Calculated properties

NbS2 [P-3m1] was studied in GFN1-xTB (tight binding) (remark: without LO-TO splitting), where its highest-frequency Γ mode without LO–TO splitting equals 354 cm⁻¹. Measurements on NbS2 (3-layer polytype, R3m) find a highest zone-centre phonon of 450 cm⁻¹ (Raman spectroscopy).
Within LDA, hexagonal CFKO3Sr [P-6m2] (+3% uniaxial strain parallel to [0001]) is found to have a m_e* of 0.58 m_0.
hexagonal Pt-Cu-Al compound Pt2Cu3Al3 [P-6m2] was studied in GGA-PBEsol, where its heat of formation equals -0.44 eV per atom.
cubic potassium fluoride KF [Fm-3m] ((001) biaxial strain, ε = +2.4%) was studied in MACE-MPA-0 (machine-learned potential) (remark: without LO-TO splitting), where its highest-frequency Γ mode without LO–TO splitting equals 182 cm⁻¹. Experimentally, unstrained KF (Fm-3m) has a highest zone-centre phonon of 185.8 cm⁻¹.